Calculated properties

CaMg6La (No. 187); DFT (r2SCAN); mean atomic volume: 27 A^3/atom
Ag2PtF6 (No. 164), on the lattice of K2PtF6; HSE06@PBE; theoretical bandgap energy: 3.9 eV
CuS (cupric sulfide) (No. 186); TM; mean atomic volume: 17 A^3/atom; vs experimental value: CuS (P63/mmc): volume 17.01 Å³/atom (diffraction)
Sn8SiC7 (No. 156), at 2 GPa; rev-vdW-DF2; density of electronic states g(E) within roughly 0.4 eV on either side of the Fermi level: 0.277 states/eV per atom
Zr5PtFe4 (P4/mmm), spins alternating (110) planes; DFT (r2SCAN); density of electronic states g(E) within roughly 0.4 eV on either side of the Fermi level: 0.680 states/eV per atom; highest spin moment of any atom: 1.106 μ_B
TaWIrRh5 (No. 38); SG4; density of electronic states g(E) within roughly 0.2 eV on either side of the Fermi level: 0.561 states/eV per atom
HfV2C2 (No. 71); DFT (r2SCAN); mean atomic volume: 12 A^3/atom
Fe4CoGa2 (No. 166); DFT (PBEsol); unit cell dimension a: 3.988 Å; lattice parameter c: 17.39 Å; theoretical density: 8.771 g/cm3; average nearest-neighbor distance ⟨d_NN⟩: 2.400 Å